Simulation summary

Q: What does DFT (PBEsol) give for tantalum diphosphide (TaP2) (C2/m)?
A: The density is 8.632 g/cm³, the mean distance to the nearest neighbour is 2.445 Å, the lattice constant a is 8.824 Å, the lattice constant b is 3.247 Å, the lattice constant c is 7.473 Å and the β of the conventional cell is 119.2 °.
Experiment gives it a density of 8.41 g/cm³ (NbAs2 type) and a = 8.869, b = 3.269, c = 7.499 Å (single crystal, single-crystal X-ray diffraction, on the paper's own axes).

Q: What does DFT (PBEsol) give for CaSn2Sb2 (P-3m1)?
A: The density is 5.600 g/cm³, the mean distance to the nearest neighbour is 3.073 Å, the lattice constant a is 5.251 Å, the lattice constant c is 6.469 Å and the mean distance from the Sn site to its 4 nearest neighbours is 3.042 Å.